Computed values

Q: What does DD-r2SCANH with spin-orbit coupling give for TeOF2 (space group #4)?
A: The difference between the lowest direct and fundamental band gaps (E_dir − Eg) in DD-r2SCANH is 0.02 eV.

Task: estimate the r2SCAN+U result for Mg4NiO5 (space group #87).
Answer: magnetization M 0.00 μ_B/atom

Q: What does DFT (r2SCAN) give for Ag3VO4 (space group Fdd2)?
A: The calculated band gap is 1.16 eV.

Task: estimate the hybrid DFT (HSE06) result for orthorhombic CaHfO3 (space group Pnma).
Answer: calculated direct gap Eg^dir 6.15 eV, mass per unit volume 6.96 g/cc and formation energy with respect to competing phases -34 meV/atom

Task: estimate the r2SCAN+rVV10 result for Ca2C6P (space group R-3m).
Answer: mass per unit volume 2.47 g/cc, formation energy with respect to competing phases 45 meV/atom, cohesive energy of the solid 6.38 eV/atom and density of states at the Fermi level 0.27 per eV per atom

Task: estimate the DFT (PBE) result for MnCuP (space group #189).
Answer: enthalpy of formation -0.19 eV/atom

Q: What does DFT (r2SCAN) give for NaTaSb2O6 (space group #163)?
A: The compression modulus is 26 GPa.

Q: What does DFT (r2SCAN) give for IrBe (space group Pm-3m)?
A: The atomic volume is 10.8 Å³/atom.

Q: What does DFT (r2SCAN) give for Ca2GeSiN4 (space group #82)?
A: The atomic volume is 12.5 Å³/atom.

In the lab, CdTe (F-43m) shows a volume of 34.01 Å³/atom (diffraction).
Task: estimate the DFT (PBE) result for CdTe (space group #223).
Answer: atomic volume 45.1 Å³/atom

Task: estimate the r2SCAN+rVV10 result for CsMnPd3As2 (space group #62).
Answer: enthalpy of formation -0.47 eV/atom

Q: What does DFT (PBE) give for Li6Al3As (space group #164)?
A: The magnetization M is 0.00 μ_B/atom.

Task: estimate the hybrid DFT (HSE06) result for K2NaSb (space group #194).
Answer: calculated direct gap Eg^dir 0.95 eV

Task: estimate the DFT (r2SCAN) result for Ba4CoFe3O11 (space group #123).
Answer: enthalpy of formation -2.19 eV/atom

Q: What does a Pourbaix diagram (r2SCAN, with tabulated energies of ions and oxides) give for TlBiSe2 (space group R-3m)?
A: The max. dissolved or volatilized atom fraction (O and H not counted, pH 7, E = −0.7 to 0.7 V) is 75 %, the PBR based on oxygen-containing solid products at the largest decomposition driving force (pH 7, −0.7 to 0.7 V) is 0.0 and the worst-case Pourbaix instability (pH = 7, E = −0.7 to 0.7 V) is 0.54 eV/atom.

Task: estimate the DFT (PBE) result for La2OS (space group #166).
Answer: magnetization M 0.00 μ_B/atom

Task: estimate the r2SCAN+U result for NaMnF3 (space group #160).
Answer: magnetization M 0.00 μ_B/atom

Experiment gives Bi2O3 (P-421c) a density of 9.14 g/cm³ (β, tetragonal). Experiment gives Bi2O3 (P21/c) a cohesive energy of 3.61 eV per atom (heats of formation).
Task: estimate the DFT (PBE) result for tetragonal β-Bi2O3.
Answer: mass per unit volume 8.25 g/cc, formation energy with respect to competing phases 16 meV/atom and cohesive energy of the solid 4.06 eV/atom

Q: What does PBE+U give for MnTcO3 (space group #161)?
A: The magnetization M is 0.00 μ_B/atom.

Task: estimate the r2SCAN+U result for Sr9FeO10 (space group #12).
Answer: calculated band gap 2.23 eV

Task: estimate the DFT (r2SCAN) result for NiSiP2 (space group #71).
Answer: atomic volume 15.0 Å³/atom

Task: estimate the hybrid DFT (HSE06) result for NaAgH2 (space group #15).
Answer: calculated direct gap Eg^dir 2.38 eV

Task: estimate the r2SCAN+rVV10 result for HfOSe (space group #166).
Answer: mass per unit volume 8.57 g/cc, formation energy with respect to competing phases 76 meV/atom and cohesive energy of the solid 6.71 eV/atom

Task: estimate the DFT (PBE) result for Ru7B3 (space group P63mc).
Answer: magnetization M 0.00 μ_B/atom